## SnSiO4 (Cmmm), +0.5% biaxial strain in the (010) plane
GGA-PBEsol results
lowest zone-center optical phonon frequency (negative if imaginary): 144.0 1/cm

## orthorhombic TiSO5 (Pnma, orthorhombic), +4.5% shear strain between [100] and [001]
LDA results
remark: doubtful
hole eff. mass (directional harmonic avg.): 1.602 mₑ

## monoclinic Na2CuSi2O6 (P21/c, monoclinic)
GGA-PBE results
V/N: 13 Å3/atom

## SnGe3Se2Te2 (Pm), -1% biaxial strain in the (001) plane
rev-vdW-DF2 results
distance from Se to its farthest first-shell neighbor: 3.135 Å
lattice strain Δd/d_0 of the (001) planes: -0.035 %

## rock salt CrN
GGA-PBE results
remark: not the ground state
net magnetic moment μ: 1.2 μ_B/atom

## L12 Pt3Zn
GGA-PBEsol results
V/N: 15 Å3/atom
experimental value: volume = 14.75 Å³/atom (diffraction)

## trigonal B3NAs2 (P3m1, trigonal)
GGA-PBE results
theoretical density: 4.779 g/cc
average nearest-neighbour interatomic distance: 1.842 Å
lattice parameter along the a axis: 3.172 Å
cell length c: 15.66 Å
⟨d⟩ from the As site to its 4 NNs: 2.016 Å

## trigonal In2AlN3 (P-3m1, trigonal), at 8 GPa
WC results
CBM effective mass: 0.16 mₑ

## tetragonal Ga3P2As (I-4m2, tetragonal)
GGA-PBE results
V/N: 22 Å3/atom

## hexagonal KNi2Pb9 (P6/mmm, hexagonal)
GGA-PBE results
net magnetic moment μ: 0.0 μ_B/atom

## orthorhombic Al3PAs2 (Imm2, orthorhombic)
r²SCAN results
remark: doubtful: it includes the strain energy of another functional's geometry
formation energy per atom: -0.7 eV atom⁻¹

## GeSiO4 (C2), at 12 GPa
PET-OMAD-S (machine-learned potential) results
V/N: 12 Å3/atom

## orthorhombic GdDy2NbO7 (Cmcm, orthorhombic)
PBE+U results
V/N: 14 Å3/atom

## tetragonal LiLaP2O7 (I-4m2, tetragonal)
MACE-MPA-0 (machine-learned potential) results
remark: without LO-TO splitting
highest phonon wavenumber at q = 0 (without LO–TO splitting): 1205 1/cm

## RbO (Fm-3m)
rSCAN results
remark: doubtful: it includes the strain energy of another functional's geometry
energy per atom referenced to the P-62m structure: 685.7 meV per atom

## GeSnI4, two-dimensional structure
r²SCAN results
CBM depth below vacuum: 3.9 eV

## rhombohedral Ag4Bi4Se7S (R3m, rhombohedral)
PBE+D3(BJ) results
remark: doubtful: the gap is so narrow that the bands may be crossed or inverted
calculated E_g: 0.1 eV

## orthorhombic NiAl2F9 (Cmcm, orthorhombic)
r²SCAN results
net magnetic moment μ: 0.0 μ_B/atom

## rock salt CdTe
GGA-PBEsol results
electronic DOS in a window of about ±0.2 eV centered on the Fermi energy: 0.442 states/eV per atom
average Fermi velocity: 5.990 10⁵ m/s

## trigonal Ni9Al2Ge (P-3m1, trigonal)
GGA-PBEsol results
V/N: 11 Å3/atom

## orthorhombic HfTi3N4 (Cmmm, orthorhombic)
GGA-PBE results
remark: doubtful: it includes the strain energy of another functional's geometry
formation energy per atom: -1.9 eV atom⁻¹

## RbGeI3 (Pm-3m)
GGA-PBEsol results
calculated E_g: 0.3 eV

## rhombohedral Fe10Bi4As (R-3m, rhombohedral)
GGA-PBE results
V/N: 18 Å3/atom

## monoclinic InAl3O6 (Cm, monoclinic), +2.4% biaxial strain in the (010) plane
r²SCAN results
distance from O to its farthest first-shell neighbor: 2.194 Å
lattice strain Δd/d_0 of the (010) planes: -1.217 %